Computed values

Calculations on Hg3SnF6 (C2/m, No. 12) with r2SCAN with independent particles and HSE06's gap, where absorption reaches 1 per μm (remark: by direct transitions alone, 0.36 eV above the indirect gap) yield a photon energy at which absorption reaches 1 per μm of 3.18 eV.
With the Wannier-Mott model (on r2SCAN's masses and permittivity), we obtain for CsNbN2 (Fd-3m, No. 227) a radius of the exciton by the Wannier-Mott model of 17.1 Å and a binding energy of the exciton by the Wannier-Mott model of 0.064 eV.
Calculations on LuZnF5 (Cm) with r²SCAN yield a static permittivity of 10.
Calculations on CuAlGeS4 (I-4, No. 82) with rev-vdW-DF2 yield a density of 3.46 g/cm³ and an energy above competing phases of -2 meV/atom. In the lab, CuAlGeS4 (tetragonal) shows a density of 3.35 g/cm³ (directly measured).
With r2SCAN+rVV10, we obtain for TiP2O6F2 (P-3m1, No. 164) (remark: without LO-TO splitting) a top optical phonon of 1171 cm-1.
Calculations on RaBeO2 (Cmce, No. 64) with HSE06 yield a calculated band gap of 5.3 eV.
With an independent-particle absorption spectrum (r2SCAN+rVV10, shifted to G0W0's gap), we obtain for Al2WO6 (P312, No. 149) a calculated height of the onset of absorption above the band gap of 0.20 eV.
Calculations on Zr4CoGe (I422, No. 97) with r²SCAN yield a density of 7.08 g/cm³, a cohesive energy of 5.67 eV/atom and a states at Fermi level of 0.777 per eV per atom.
With r2SCAN+U, we obtain for perovskite potassium cobalt trifluoride an energy of formation of -2.7 eV/atom.
With HSE06, we obtain for LiAl(CN2)2 (C2/m, No. 12) a calculated least direct gap of 4.95 eV.
Calculations on zinc blende boron arsenide with r²SCAN yield a calculated least direct gap of 3.44 eV. In the lab, it shows a smallest direct gap of 4.12 eV (zinc blende, 300 K, spectroscopic ellipsometry).
With r2SCAN+rVV10, we obtain for Re4Se3S5 (P1, No. 1) a hole mass in the heaviest direction of 2.48 mₑ, a holes' distance to the next band at their edge of 0.29 eV, an electrons' least distance to the next band, among the states near their edge of 0.57 eV and a holes' least distance to the next band, among the states near their edge of 0.11 eV.
Calculations on Ba7Ga4Sb9 (Pmmn) with r2SCAN+rVV10 yield a calculated band gap of 0.0 eV.
With r²SCAN, we obtain for Cs2AgGeBr4Cl2 (I4/mmm, No. 139) an energy of formation of -1.3 eV/atom.
Calculations on LaThBe4B4 (P4/mmm, No. 123) with r²SCAN yield a density of 6.30 g/cm³, an energy above competing phases of 252 meV/atom, a cohesive energy of 5.13 eV/atom and a states at Fermi level of 0.18 per eV per atom.
With r2SCAN+rVV10, we obtain for La2SeI (R-3m) a net moment of 0.0 μB/atom.
Calculations on calcium magnesium silicide (F-43m, No. 216) with r²SCAN yield a density of 2.01 g/cm³, an energy above competing phases of 91 meV/atom and a cohesive energy of 3.23 eV/atom.
With DD-RSH-CAM with spin-orbit coupling, we obtain for weberite-type La3TaO7 a calculated excess of the least direct gap over the band gap by DD-RSH-CAM of 0.06 eV.
Calculations on InGa2Se2S (Cm, No. 8) with r2SCAN+rVV10 yield a density of 4.88 g/cm³, an energy above competing phases of 22 meV/atom and a cohesive energy of 3.55 eV/atom.
Calculations on Na2NiRuAs2 (P4/nmm) with r²SCAN yield a volume of 18 Å³/atom.
Calculations on K2PdSe2 (Immm, No. 71) with r2SCAN+rVV10 yield an energy of formation of -1.1 eV/atom.
With r2SCAN+rVV10, we obtain for lead titanium oxide (R-3c, No. 167) a volume of 12 Å³/atom. When PbTiO3 (P4mm) is measured, the volume is 12.62 Å³/atom (298 K, diffraction).
With r²SCAN, we obtain for bismuth zinc titanate (I4mm, No. 107) a volume of 13 Å³/atom.
With r²SCAN, we obtain for ScZr3S6 (C2/m) a volume of 21 Å³/atom.
Calculations on Li2Cr2O7 (C2/m) with HSE06 yield a calculated least direct gap of 3.87 eV.
Calculations on Ba2ZrTiS6 (I4/m) with r2SCAN+rVV10 yield a net moment of 0.0 μB/atom.
Calculations on Hg2I3Br (Cm) with r2SCAN+rVV10 yield a static permittivity of 16.
Calculations on rubidium tribromide (Cmcm, No. 63) with DD-r2SCANH with spin-orbit coupling yield a calculated band gap of 4.0 eV.
Calculations on Y4PdTl12 (Im-3m, No. 229) with r²SCAN yield a net moment of 0.0 μB/atom.
Calculations on Ca3Al2N4 (P2_1/c, No. 14) with r²SCAN yield an energy of formation of -1.3 eV/atom.
Calculations on MgPt2Bi3 (R3m, No. 160) with r²SCAN yield an energy of formation of -0.4 eV/atom.
With r²SCAN, we obtain for C11b HfPd2 a volume of 17 Å³/atom.